Calculated properties

21R-SiC by DFT (PBE) -> mean electron mass 0.52 electron masses [measured: SiC (phase not stated): electron mass 0.6 m_e (mean value)]
delta-Ni2Al3 (space group P-3m1, No. 164), -0.8% uniaxial deformation along [0001] by SevenNet-l3i5 (machine-learned potential) -> energy relative to the unstrained cell 0.602 meV/atom, uniaxial stress, positive in tension -1.764 GPa
Pb4SiGe5 (space group Imm2) by DFT (PBE) -> energy of formation 0.25 eV per atom
hexagonal PdPt6Si2 (space group P-62m, No. 189) by optB88-vdW -> density of states within about 0.2 eV of the Fermi level 0.715 states/eV per atom
tetragonal CuRu4Ta2Ti3 (space group P4mm, No. 99) by DFT (PBEsol) -> density of states within about 0.2 eV of the Fermi level 0.465 states/eV per atom
trigonal Te (space group P3121), +2% uniaxial strain along [1-100] by PBE+D3 -> volume 34.0 Å³ per atom [measured: unstrained Te (P3221): volume 33.77 Å³/atom (diffraction)]
orthorhombic SnW3Se8 (space group Pmm2, No. 25) by PBE+D3(BJ) -> energy of formation -0.31 eV per atom
trigonal Al2GaCu2 (space group P3m1, No. 156) by DFT (PBEsol) -> density 5.723 g/cm³, mean distance to the nearest neighbour 2.456 Å, lattice constant a 4.110 Å, lattice constant c 4.973 Å, mean distance from the Cu site to its 11 nearest neighbours 2.602 Å
Fe3Ni5 (space group Pmm2), +1% biaxial strain in the (001) plane by DFT (LDA) -> net moment 1.36 μB per atom
L12-ordered PtFe3 by DFT (LDA) (remark: doubtful) -> volume 11.0 Å³ per atom [measured: volume 12.97 Å³/atom (diffraction)]
tetragonal FeMn (space group P4/mmm, No. 123), +0.8% uniaxial deformation along [001] by DFT (PBE) (remark: doubtful) -> volume 10.6 Å³ per atom
fcc Ir by DFT (LDA) -> density of states within about 0.2 eV of the Fermi level 0.896 states/eV per atom, mean Fermi velocity 8.038 10⁵ m/s